Computed values

alpha-LiAlO2 (R-3m)
functional: PBE0
heat of formation: -2.85 eV/atom
lab value: LiAlO2 (P41212): formation enthalpy = -1190 kJ/mol (298 K, Kubaschewski's thermochemical tables)

Na4Be7P6 (C2)
functional: GGA-PBE
heat of formation: -0.36 eV/atom

As2BaYb2 (P-3m1)
functional: r²SCAN
heat of formation: -1.37 eV/atom

AgBa2GaO4 (P4/mmm)
functional: r²SCAN
heat of formation: -2.14 eV/atom

AuI6Nb (C2/c)
functional: r2SCAN+rVV10
heat of formation: -0.37 eV/atom

N4Nb3O2Rb (P-1)
functional: r2SCAN+rVV10
heat of formation: -1.64 eV/atom

Ag2S (Cmcm)
functional: r2SCAN+rVV10
heat of formation: -0.11 eV/atom
lab value: Ag2S (alpha, orthorhombic, P21/c): formation enthalpy = -32.59 kJ/mol (298 K)

InKSc2Te4 (R-3m)
functional: HSEsol
heat of formation: -1.22 eV/atom

Eu2CH2 (P-3m1)
functional: r²SCAN
heat of formation: -0.14 eV/atom

F7KTe (Fmm2)
functional: r²SCAN
heat of formation: -2.34 eV/atom

BeFeF4 (Cmcm)
functional: GGA-PBE
heat of formation: -2.55 eV/atom

NiMnUO6 (P312)
functional: r2SCAN+U
heat of formation: -2.28 eV/atom

Ba2CuH2O4 (C2/c)
functional: r2SCAN+rVV10
heat of formation: -1.92 eV/atom

Ba2CeO6U (C2/m)
functional: r2SCAN+U
heat of formation: -3.54 eV/atom

CoNa3O4 (P-1)
functional: r²SCAN
heat of formation: -1.38 eV/atom

AlLiO8Os2 (Cmmm)
functional: r²SCAN
heat of formation: -1.67 eV/atom

B2CCu2La (I4/mmm)
functional: r²SCAN
heat of formation: -0.27 eV/atom

LaNi3 (R-3m)
functional: r²SCAN
heat of formation: -0.26 eV/atom
lab value: formation enthalpy = -84.1 kJ/mol

CaHfO3 (R3c)
functional: r²SCAN
heat of formation: -3.64 eV/atom
lab value: CaHfO3 (Pnma): formation enthalpy = -433 kcal/mol (298 K)

cesium tin chloride (P-3m1)
functional: GGA-PBE
heat of formation: -1.44 eV/atom

Ti6NiTe (Pm-3)
functional: GGA-PBE
heat of formation: -0.26 eV/atom

HgTl2SiPo4 (I-42m)
functional: r2SCAN+rVV10
heat of formation: -0.11 eV/atom

N3RbZr2 (P-3m1)
functional: r²SCAN
heat of formation: -1.50 eV/atom

F6LuSc (Fm-3m)
functional: PBE0
heat of formation: -4.22 eV/atom

F6FeMo (P4/m)
functional: r2SCAN+U
heat of formation: -2.69 eV/atom

AlCuPt2 (Pmmn)
functional: r²SCAN
heat of formation: -0.72 eV/atom

As2BaFeNi (P4/nmm)
functional: r²SCAN
heat of formation: -0.71 eV/atom

I2Te2Th (C2/m)
functional: r2SCAN+D4
heat of formation: -1.18 eV/atom

B4HfZr (Cmmm)
functional: r²SCAN
heat of formation: -0.63 eV/atom

FrMnF3 (P63/mmc)
functional: r²SCAN
heat of formation: -2.89 eV/atom

Au2Pd5Tl (P4/mmm)
functional: GGA-PBE
heat of formation: -0.14 eV/atom

CsLi3N12 (C2)
functional: r²SCAN
heat of formation: -0.12 eV/atom